DFT results

According to DFT-HSE06, ZnTlInSnP4 [I-4] has a calculated Eg of 1.05 eV.
At the PBEsol+D3 level, Ba2MgF6 [#139] (under biaxial strain of -0.75% in the (001) plane) shows a calculated Eg of 6.73 eV.
According to DFT-HSE06, NbNi4 [#87] has an elastic stiffness coefficient c33 of 289.6 GPa, an elastic stiffness coefficient c44 of 111.7 GPa, a Poisson's ratio (Voigt–Reuss–Hill average) of 0.347, a longitudinal wave velocity of the polycrystalline aggregate of 5.892 km s⁻¹, a transverse acoustic velocity vT in polycrystalline form of 2.854 km s⁻¹ and a Debye temperature ΘD from the average sound velocity of 420.8 K.
According to PET-OMat-S (machine-learned potential), Cd2Hg2ZnS5 [R3m] has a formation energy of -0.45 eV atom⁻¹.
According to DFT-PBEsol, BeZn2 [#139] (remark: without LO-TO splitting) has a highest optical phonon frequency at Γ of 381 cm⁻¹.
At the SevenNet-l3i5 (machine-learned potential) level, Ca6Sn2O [#225] shows a G_VRH of 21.09 GPa, a Young's modulus (Voigt–Reuss–Hill average) of 52.68 GPa, an elastic stiffness coefficient c11 of 56.72 GPa, an elastic stiffness coefficient c12 of 24.11 GPa, an elastic stiffness coefficient c44 of 25.05 GPa and a Poisson's ratio (Voigt–Reuss–Hill average) of 0.249.
At the PET-OMAD-S (machine-learned potential) level, AlB3N4 [#215] shows an incompressibility of 304 GPa.
At the r²SCAN+D4 level, MgCl2 [P63mc] shows an atomic volume of 22.2 Å³ per atom. In the lab, MgCl2 (P-3m1) shows a volume of 22.68 Å³/atom (diffraction).
According to HSE06+D3(BJ), In2Si2TeS5 [#8] has an atomic volume of 22.3 Å³ per atom.
According to HISS+SOC, CdIn2SnAs4 [#121] has an electron band mass of 0.04 m_0.
According to DFT (LDA), NaInSiF6 [#149] (remark: doubtful) has an electron band mass of 0.82 m_0.
According to GAM, PdCuZn2 [#225] has a lowest zone-center optical phonon frequency (negative if imaginary) of 144.3 cm⁻¹.
According to DFT-PBEsol, Al4NPSbAs [#82] (remark: doubtful) has an ε(0) of 14.3.
According to DFT (LDA), AgHS [#39] (under biaxial strain of -0.75% in the (100) plane) (remark: doubtful: it relaxed to a cell whose proportions differ from the given one's by over 8%) has an E(ε) − E(0) of 0.082 meV per atom and an average of the two in-plane principal stresses (tension taken as positive) of -0.124 GPa.
At the DFT-r2SCAN level, In2AlP2As [#156] (+1% (0001) biaxial strain, out-of-plane dimension fixed) shows a nearest-neighbor distance averaged over all atoms of 2.487 Å, a minimum distance from Al to its nearest neighbors of 2.365 Å and a maximum first-shell bond length around aluminum of 2.520 Å.
At the DFT-PBEsol level, Pb6HgTe7 [#139] shows an atomic volume of 32.6 Å³ per atom.
According to DFT-HSE06, BaSr3Ag4Se6 [#8] has an atomic volume of 26.7 Å³ per atom.
At the DFT-HSE06 level, Ag2Ga2SeTe3 [#5] shows an atomic volume of 29.4 Å³ per atom.
At the DFT-PBEsol level, MgScAg2 [#225] shows a DOS near EF (about ±0.2 eV) of 0.659 states/eV per atom, a mean Fermi velocity ⟨vF⟩ of 5.284 10⁵ m/s, a Drude plasma energy ħω_p averaged over directions of 5.377 eV and a (ρλ)_avg over directions of 10.25 10⁻¹⁶ Ω m².
According to r²SCANh, BeZnS2 [#31] has a calculated lowest direct bandgap of 3.935 eV.
At the DFT-r2SCAN level, InGa6P4Sb3 [#8] shows a lowest zone-center optical phonon frequency (negative if imaginary) of 39.69 cm⁻¹.
At the DFT-PBEsol level, LiSbTe2 [#166] shows an atomic volume of 27.3 Å³ per atom.
According to DFT-r2SCAN, Sn2SiGe2 [R3m] (at 8 GPa) (remark: without LO-TO splitting) has a highest optical phonon frequency at Γ of 413 cm⁻¹.
At the DFT-PBEsol level, AlHfPd2 [#123] shows an atomic volume of 15.6 Å³ per atom.